First-principles data

As measured, UNBr (P4/nmm) has a volume of 20.61 Å³/atom (diffraction). UNBr (R-3m) was studied in r2SCAN+D4, where its volume equals 21.6 Å³ per atom.

LuFe4Ge2 (Pnnm) (no spin) was studied in DFT (r2SCAN), where its volume equals 13.3 Å³ per atom.

Cu2HgSnSeS3 (Cm) was studied in r2SCANh, where its volume equals 22.1 Å³ per atom.

Ti2ZnN MAX phase was studied in DFT (PBEsol), where its volume equals 12.8 Å³ per atom.

NbHTe2 (R3m) was studied in r2SCAN+rVV10, where its volume equals 20.6 Å³ per atom.

Within DFT (r2SCAN), Li3In(PO4)2 (C2/m) is found to have a volume of 10.1 Å³ per atom.

Within DFT (r2SCAN), Mg4Zr12N15 (Im-3m) (spin-unpolarized) is found to have a volume of 12.1 Å³ per atom.

Within hybrid DFT (HSE06), Ca2Ga2Se2S3 (P-3m1) is found to have a volume of 25.4 Å³ per atom.

Y2AlVO6 (P21/c) was studied in DFT (r2SCAN), where its volume equals 10.7 Å³ per atom.

Within DFT (r2SCAN), LuAg2 (I4/mmm) is found to have a volume of 20.1 Å³ per atom.

Within DFT (r2SCAN), Pd4InSb (Pnma) is found to have a volume of 17.2 Å³ per atom.

Measurements on In3S4 (Fd-3m) find a volume of 22.02 Å³/atom (diffraction). Within r2SCAN+rVV10, In3S4 (R-3m) is found to have a volume of 22.2 Å³ per atom.

Within r2SCAN+rVV10, Gd2Hf2O7 (Fd-3m) is found to have a volume of 13.2 Å³ per atom.

Within DFT (r2SCAN), YNi6Ge4 (R-3m) is found to have a volume of 13.3 Å³ per atom.

ZnGa2Te4 (I-42m) was studied in r2SCAN+rVV10, where its volume equals 29.9 Å³ per atom.

Sc23MoSe24S24 (P1) was studied in DFT (r2SCAN), where its volume equals 21.4 Å³ per atom.

Th2NiP2 (P63/mmc) was studied in DFT (r2SCAN), where its volume equals 20.9 Å³ per atom.

Within DFT (r2SCAN), Co9GaB8C (Cmcm) (spin-unpolarized) is found to have a volume of 8.1 Å³ per atom.

Within r2SCAN+rVV10, CsSnTeSe2 (P-1) is found to have a volume of 35.8 Å³ per atom.

Within DFT (r2SCAN), PtSi3P2 (P1) is found to have a volume of 17.1 Å³ per atom.

Fe2Co2Al (R-3m) was studied in DFT (r2SCAN), where its volume equals 11.5 Å³ per atom.

Hf4Al3C6 (P63/mmc) was studied in DFT (r2SCAN), where its volume equals 12.0 Å³ per atom.

Within revTPSS, YZrN2 (R-3m) is found to have a volume of 13.1 Å³ per atom.

Y5Si2B8 (P4/mbm) was studied in DFT (r2SCAN), where its volume equals 14.2 Å³ per atom.